Computed values

| Crystal | Space group | Case | Method | Result | experimental value |
|---|---|---|---|---|---|
| AgScP2Se6 | P-31c | - | HSE06 hybrid DFT | computed lowest direct bandgap 2.57 eV | - |
| lithium manganese arsenide LiMnAs | P4/nmm | - | r²SCAN+rVV10 | computed lowest direct bandgap 1.43 eV | - |
| chromium chloride CrCl2 | Pnnm | u: 5.7, double counting: following, kelvin: 600 | PBEsol+DMFT at 600 K with U = 5.7 eV | share of the density of states projected onto magnetic ions at the poorer gap edge in dynamical mean-field theory (0 if there is no gap or a wide band sets it) 77 % | - |
| cubic CaCsCl3 | - | - | DFT (PBE) | ρ_calc 2.84 g cm⁻³; formation energy ΔE_cp relative to the most competing phases -15 meV atom⁻¹; cohesive energy 3.71 eV/atom | density = 2.9 g/cm³ |
| lithium platinum silicide Li2PtSi | F-43m | - | r2SCAN meta-GGA | formation energy -0.7 eV/atom | - |
| Na-In-Sn-Bi compound Na3In2Sn2Bi | Cmcm | - | DFT-LDA | total magnetic moment per atom 0.0 Bohr magnetons per atom | - |
| potassium iron chloride K3Fe2Cl9 | C2 | transition: Néel | r²SCAN linear response, Monte Carlo | linear-response Néel temperature T_N 138 K | - |
| Li2YCo3O8 | R-3m | double counting: following, kelvin: 600 | PBEsol+DMFT at 600 K | share of the density of states projected onto magnetic ions at the poorer gap edge in dynamical mean-field theory (0 if there is no gap or a wide band sets it) 0.0 % | - |
| lead osmium oxide PbOsO3 | Fd-3m | - | r2SCAN meta-GGA | ρ_calc 10.70 g cm⁻³; formation energy ΔE_cp relative to the most competing phases 68 meV atom⁻¹; cohesive energy 5.02 eV/atom; Fermi-level density of states 0.47 per eV per atom | - |
| cesium magnesium zinc phosphide CsMg2Zn2P3 | P-4m2 | - | r2SCAN meta-GGA | volume per atom 23 Å3/atom | - |
| sodium iron oxide Na3Fe4O8 | R-3m | - | r2SCAN meta-GGA | formation energy -1.7 eV/atom | - |
| Mn2TlSbTe | I41md | - | r2SCAN meta-GGA | largest atomic magnetic moment 4.18 μ_B; spontaneous magnetization 0.00 T; energy by which FM order is favored over the best competing order -329 meV per magnetic atom | - |
| tantalum vanadium oxide Ta6V2O11 | P-3m1 | - | DFT (PBE) | largest atomic magnetic moment 1.35 μ_B; spontaneous magnetization 0.00 T; energy by which FM order is favored over the best competing order -10 meV per magnetic atom | - |
| iron titanium oxide Fe2TiO4 | C2/m | - | a test of r²SCAN+U's magnetic order (no splitting calculated) | average altermagnetic spin splitting (HSE06) 0.000 eV | - |
| Fe3Co4Al | I41/amd | - | r2SCAN meta-GGA | formation energy -0.3 eV/atom | - |
| calcium iron oxide Ca2FeO4 | Pbca | - | r²SCAN+U fit to orders | Curie-Weiss temperature from energy mapping 556 K | - |
| sodium lanthanum magnesium hydride NaLaMgH6 | P3 | - | r2SCAN meta-GGA | ρ_calc 3.20 g cm⁻³; formation energy ΔE_cp relative to the most competing phases 24 meV atom⁻¹; cohesive energy 2.75 eV/atom | - |
| TlBaI3 | R3c | - | HSEsol | volume per atom 50 Å3/atom | - |
| CsNaV2O6 | P-1 | - | r2SCAN meta-GGA | shear modulus G 11 GPa; Young modulus 28 GPa | - |
| copper vanadium fluoride CuVF7 | Cmcm | - | r²SCAN+U | ρ_calc 3.29 g cm⁻³; formation energy ΔE_cp relative to the most competing phases 51 meV atom⁻¹ | - |
| silver telluride AgTe3 | P21/c | - | r2SCAN meta-GGA | formation energy 0.0 eV/atom | - |
| rubidium platinum telluride Rb2Pt3Te4 | Fmmm | - | r²SCAN+rVV10 | volume per atom 31 Å3/atom | - |
| AgLiB2O4 | P1 | - | r²SCAN+rVV10 | formation energy -2.1 eV/atom | - |
| SiP2O7 | R-3 | - | GW (G₀W₀@r²SCAN) | computed electronic band gap 10.0 eV | - |
| manganese antimonide MnSb2 | I4/mcm | - | r2SCAN meta-GGA | largest atomic magnetic moment 3.87 μ_B; spontaneous magnetization 0.00 T; Fermi-level spin polarization magnitude 0.0 %; energy by which FM order is favored over the best competing order -64.7 meV per magnetic atom | MnSb2 (Pnnm): ordered moment = 2.7 μB (for Mn, 4 K, powder neutron diffraction) |
| RbPrSe2 | R-3m | - | r²SCAN+rVV10 | ρ_calc 4.87 g cm⁻³; formation energy ΔE_cp relative to the most competing phases -151 meV atom⁻¹ | - |
| α-MgCl2 | R-3m | - | r²SCAN+rVV10 | volume per atom 22 Å3/atom | volume = 21.88 Å³/atom (diffraction) |
| Nb-Fe-Al compound NbFe4Al5 | C2/m | - | r2SCAN meta-GGA | volume per atom 13 Å3/atom | - |
| Tl2GeSe3 | P-1 | - | HSEsol | computed electronic band gap 1.6 eV | band gap = 1.7 eV (triclinic) |
| orthorhombic ScLaO3 | - | - | r2SCAN meta-GGA | ρ_calc 5.78 g cm⁻³; formation energy ΔE_cp relative to the most competing phases -63 meV atom⁻¹; cohesive energy 7.13 eV/atom | density = 5.786 g/cm³ (perovskite, from unit-cell volume) |
| platinum boride Pt3B2 | R-3c | - | r2SCAN meta-GGA | volume per atom 12 Å3/atom | - |
| protactinium titanium selenide PaTiSe4 | P2/m | - | r²SCAN+rVV10 | ρ_calc 6.20 g cm⁻³; formation energy ΔE_cp relative to the most competing phases 68 meV atom⁻¹; cohesive energy 5.17 eV/atom | - |